* Pr2Mn3Cu9As7 (space group P-6): DFT-r2SCAN (remark: 4f moments left out; the magnetic order is undecided) largest local moment 4.12 μ_B, net magnetization 0.17 T, absolute value of the spin polarization at E_F 7 %, energy by which FM order is favored over the best competing order -108 meV per magnetic atom
* Sr5Ag2 (space group C2/c): DFT-r2SCAN largest local moment 0.01 μ_B, net magnetization 0.01 T, absolute value of the spin polarization at E_F 2 %
* NiV11O18 (space group P1): DFT-HSE06 largest local moment 1.68 μ_B, net magnetization 0.12 T, energy by which FM order is favored over the best competing order -12 meV per magnetic atom
* FeCo3Al2 (space group P4/mmm): DFT-r2SCAN largest local moment 3.03 μ_B, net magnetization 0.89 T, absolute value of the spin polarization at E_F 39 %, energy by which FM order is favored over the best competing order 21 meV per magnetic atom
* Y3C (space group Immm): DFT-r2SCAN largest local moment 0.21 μ_B, net magnetization 0.00 T, absolute value of the spin polarization at E_F 0.00 %, energy by which FM order is favored over the best competing order -37 meV per magnetic atom
* CoTiO3 (space group R-3): DFT-r2SCAN largest local moment 2.53 μ_B, net magnetization 0.00 T, energy by which FM order is favored over the best competing order -5 meV per magnetic atom; vs lab value: ordered moment = 3.08 μB (for Co, at 1.5 K, by neutron diffraction, on a powder)
* Pb27Ti2MoO33 (space group P1): r2SCAN+rVV10 (remark: the magnetic order is undecided) largest local moment 0.39 μ_B, net magnetization 0.01 T, absolute value of the spin polarization at E_F 12 %, energy by which FM order is favored over the best competing order -1 meV per magnetic atom
* Co3Rh (space group P-6m2): DFT-r2SCAN largest local moment 2.04 μ_B, net magnetization 1.54 T, absolute value of the spin polarization at E_F 59 %, energy by which FM order is favored over the best competing order 30 meV per magnetic atom
* MgNbFe4 (space group F-43m): DFT-PBEsol largest local moment 1.60 μ_B, net magnetization 0.87 T, absolute value of the spin polarization at E_F 8 %, energy by which FM order is favored over the best competing order 61 meV per magnetic atom
* La4Co3O9 (space group Pnma): r2SCAN+U largest local moment 2.48 μ_B, net magnetization 0.00 T, energy by which FM order is favored over the best competing order -64 meV per magnetic atom
* CrGe (space group P2_13): DFT-r2SCAN largest local moment 2.66 μ_B, net magnetization 0.00 T, absolute value of the spin polarization at E_F 0.00 %, energy by which FM order is favored over the best competing order -82 meV per magnetic atom
* Co15B16As (space group Cm): DFT-r2SCAN (remark: the magnetic order is undecided) largest local moment 0.32 μ_B, net magnetization 0.04 T, absolute value of the spin polarization at E_F 1 %, energy by which FM order is favored over the best competing order -1 meV per magnetic atom